First-principles data

At the DFT-r2SCAN level, triclinic Ga7TcSi8O28 in P1 shows a cell volume per atom of 11 Å³ per atom. According to r2SCAN+rVV10, tetragonal NaBiSe2 in I41/amd has a cell volume per atom of 26 Å³ per atom. At the DFT-r2SCAN level, cubic AgCu3I4 in P-43m shows a rigidity modulus of 11 GPa and an elastic modulus of 31 GPa. According to DFT-r2SCAN, orthorhombic CsZnAmSe2S in Cmcm has a K_0 of 26 GPa. According to r2SCAN+U, orthorhombic NaLaCo2O5 in Pnma has a calculated minimum direct band gap of 2.80 eV. At the DFT-r2SCAN level, the (01-13) trigonal SrSnTe2 surface in P-3m1 shows a surface energy γ of 0.3 J/m2. At the G0W0 with spin-orbit coupling level, β-bismuth oxide shows a calculated band gap of 2.8 eV. In the lab, it shows an optical gap of 2.27 eV (from a Tauc plot for an indirect gap, at an unstated temperature, by diffuse reflectance, on a powder). At the DFT-PBEsol level, orthorhombic LiHf3NiPt2AlSn2 in Imm2 shows a cell volume per atom of 18 Å³ per atom. According to DFT-r2SCAN, cubic Mg2GeS4 in Fd-3m has a magnetic moment per atom of 0.0 μ_B/atom. At the DFT-r2SCAN level, MoFe9Sb3 in Ama2 shows a formation energy from the elements of 0.1 eV per atom. According to DFT-HSE06, PoTeO4 in P21/c has a calculated minimum direct band gap of 3.07 eV. According to DFT-r2SCAN, the (010) surface of BiTaO4 in P-1 has an ionization potential of 5.8 eV.